Calculated properties

crystal  space group  method  elastic shear modulus [GPa]  Young's modulus E [GPa]  lab value
Al1 As3 Cd1 Si1  Cc  r2SCAN meta-GGA  38  96  -
Cu1 O2 Y1  R-3m  r2SCAN+U  36  98  -
Dy1 O1 Si3  P-3m1  r2SCAN+rVV10  70  174  -
RbSnF3  Pnma  r2SCAN meta-GGA  10  26  -
c-Zr3N4  I-43d  r2SCAN meta-GGA  110  278  Zr3N4 (Pnma): Young's modulus 171.5 GPa (film, mean of five paired hardness and modulus readings)
tetrabromogermane (GeBr4)  P-43m  r2SCAN+rVV10  4  9  -
As2 Hf1 Se1 Ta2  P-6m2  r2SCAN meta-GGA  91  230  -
Pa1 Sn4  I4/m  DFT (PBEsol)  35  92  -